First-principles data

Task: estimate the PET-OMat-S+D3(BJ) (machine-learned potential) result for GaIn2BP4 (Pm).
Answer: volume per atom 20.3 Å³/atom

Task: estimate the PET-OMat-S (machine-learned potential) result for DyTaO4 (P2/c) (-1% biaxial strain in the (010) plane).
Answer: volume per atom 12.4 Å³/atom
When unstrained DyTaO4 (P2/c) is measured, the volume is 12.36 Å³/atom (diffraction).

Task: estimate the PET-OMat-S (machine-learned potential) result for AlIn3P4 (aluminum indium phosphide) (Cm).
Answer: volume per atom 24.9 Å³/atom

Q: What does PBE+U give for Li4Cu2Mn2O7 (lithium copper manganese oxide) (C2/m)?
A: The volume per atom is 9.5 Å³/atom.

Q: What does PBEsol give for SnC (tin carbide) (P63mc) ([1-100] axis strained uniaxially by -1.6%)?
A: The volume per atom is 15.7 Å³/atom.

Task: estimate the PBE+D3(BJ) result for CdIn2Se4 (cadmium indium selenide) (I-42m).
Answer: volume per atom 28.5 Å³/atom

Q: What does PBE give for B2 CoFe (Pm-3m) ([001] axis strained uniaxially by +0.8%)?
A: The volume per atom is 11.6 Å³/atom.
Experiment gives unstrained CoFe (Pm-3m) a volume of 11.66 Å³/atom (diffraction).

Task: estimate the MACE-MPA-0 (machine-learned potential) result for intermetallic LiMg2Hg (Fm-3m).
Answer: volume per atom 19.4 Å³/atom